KBSe2 (C2/c) | r2SCAN+rVV10 | V/N 25 A^3/atom
Ag4TeS7 (R3) | PBEsol | V/N 20 A^3/atom
YIn3Te4 (Pm-3m) | r2SCAN+rVV10 | V/N 31 A^3/atom
ScZrP2 (R-3m) | r²SCAN | V/N 19 A^3/atom
Sb2TeSe2 (Cm) | rev-vdW-DF2 | V/N 29 A^3/atom [expt.: Sb2TeSe2 (R3m): volume 28.79 Å³/atom (diffraction)]
CuTeSCl (P2_1/c) | r2SCAN+rVV10 | V/N 24 A^3/atom
V3Pt (P4/mmm), no spin | r²SCAN | V/N 14 A^3/atom [expt.: V3Pt (Pm-3n): volume 13.89 Å³/atom (diffraction)]
CaBeSi (P6_3/mmc) | r²SCAN | V/N 19 A^3/atom